Calculations on ordered Cd$_{0.6}$Zn$_{0.4}$Te$_{0.2}$Se$_{0.8}$ (Cm) with hybrid DFT (HSE06) yield a volume per atom of 27.6 Å³ per atom.

Calculations on cadmium telluride (Pnma) with SevenNet-0+D3(BJ) (machine-learned potential) (remark: doubtful: it relaxed to a cell whose proportions differ from the given one's by over 8%) yield a volume per atom of 32.0 Å³ per atom. Experimentally, CdTe (F-43m) has a volume of 34.01 Å³/atom (diffraction).

With DFT-PBEsol, we obtain for Al$_{9}$TaTi$_{2}$ (C2/m) a volume per atom of 15.6 Å³ per atom.

With DFT-PBEsol, we obtain for Cu$_{4}$Pb$_{3}$CaAs$_{4}$F$_{4}$ (I4mm) a volume per atom of 17.3 Å³ per atom.

Calculations on CrIrGa2 (Fm-3m) with PET-OMat-S (machine-learned potential) yield a volume per atom of 14.3 Å³ per atom.

Calculations on Be$_{5}$MnTe$_{6}$ (Cm) with MACE-MPA-0 (machine-learned potential) yield a volume per atom of 24.4 Å³ per atom.

With PET-OMat-S+D3(BJ) (machine-learned potential), we obtain for Cu$_{3}$Na$_{3}$P$_{2}$Se$_{2}$S$_{6}$ (P1) a volume per atom of 20.1 Å³ per atom.

Calculations on Cu$_{2}$YMg$_{4}$ (R$\bar{3}$m) with SevenNet-0 (machine-learned potential) (remark: doubtful: it relaxed to a cell whose proportions differ from the given one's by over 8%) yield a volume per atom of 19.9 Å³ per atom.

With DFT (r2SCAN), we obtain for ordered W$_{1.5}$Mo$_{1.5}$Al (R32) a volume per atom of 15.2 Å³ per atom.

Calculations on Fe4Co3 (R-3m) with r2SCAN+rVV10 yield a volume per atom of 11.3 Å³ per atom.

Calculations on CrWB (Immm) with PET-OMat-S (machine-learned potential) yield a volume per atom of 11.0 Å³ per atom.

Calculations on W$_{2}$MoBaSe$_{3}$ (P2$_{1}$/m) with PET-MAD-S 1.6 (machine-learned potential) yield a volume per atom of 22.8 Å³ per atom.

Calculations on lithium tetraselenophosphate (I$\bar{4}$2m) with PET-OMAD-S (machine-learned potential) yield a volume per atom of 22.4 Å³ per atom.

Calculations on TiCdTl$_{2}$O$_{4}$ (I$\bar{4}$) with DFT (LDA) yield a volume per atom of 17.5 Å³ per atom.

Calculations on FeSi-type RuSi (P213) with hybrid DFT (HSE06) yield a volume per atom of 12.8 Å³ per atom.

With DFT-PBEsol, we obtain for Ni$_{2}$ZrSi$_{2}$ (Fmmm) a volume per atom of 13.4 Å³ per atom. Experimentally, Ni2ZrSi2 (I4/mmm) has a volume of 13.61 Å³/atom (diffraction).

Calculations on Zn$_{4}$Ca$_{3}$ (Immm) with BEEF-vdW yield a volume per atom of 25.5 Å³ per atom.

Calculations on SnCdAsP (I2$_{1}$2$_{1}$2$_{1}$) with SevenNet-0 (machine-learned potential) yield a volume per atom of 27.6 Å³ per atom.

Calculations on RuGdO$_{4}$ (P2$_{1}$/c) with DFT-PBEsol (remark: not the ground state) yield a volume per atom of 12.0 Å³ per atom.

With DFT (LDA), we obtain for PtIrSnO$_{6}$ (Cm) (remark: doubtful) a volume per atom of 11.5 Å³ per atom.

Calculations on PbLi$_{2}$Na$_{2}$Sb$_{2}$ (R$\bar{3}$m) with DFT (r2SCAN) yield a volume per atom of 25.8 Å³ per atom.

Calculations on plutonium tribromide (P6$_{3}$/m) with DFT-PBEsol yield a volume per atom of 28.1 Å³ per atom.

With DFT (r2SCAN), we obtain for PtFe$_{2}$ (I4$_{1}$/amd) a volume per atom of 13.4 Å³ per atom.

With PET-OMat-S (machine-learned potential), we obtain for Ni$_{2}$CoW$_{2}$Si$_{4}$ (Imm2) a volume per atom of 14.2 Å³ per atom.

Calculations on MnFeCoPd8 (Cm) with DFT-PBEsol yield a volume per atom of 13.9 Å³ per atom.

Calculations on La$_{6}$As$_{2}$SbBiP$_{2}$ (C2/m) with MACE-MPA-0 (machine-learned potential) yield a volume per atom of 31.2 Å³ per atom.

Calculations on Au4Ag2Cd3 (C2/m) with DFT (r2SCAN) yield a volume per atom of 18.7 Å³ per atom.

Calculations on Au2Cu (I4/mmm) with DFT-PBEsol yield a volume per atom of 15.2 Å³ per atom.

Calculations on Co$_{2}$Fe$_{3}$Mn (Cmmm) with DFT-PBEsol yield a volume per atom of 11.0 Å³ per atom.

Calculations on ordered InP$_{0.5}$Sb$_{0.5}$ (P2$_{1}$/m) with DFT (r2SCAN) yield a volume per atom of 24.3 Å³ per atom.

With DFT-PBEsol, we obtain for Bi$_{3}$CoMn$_{2}$S$_{6}$ (C2/m) a volume per atom of 19.7 Å³ per atom.

Calculations on V2W (P63/mmc) with r2SCAN+SOC yield a volume per atom of 14.1 Å³ per atom.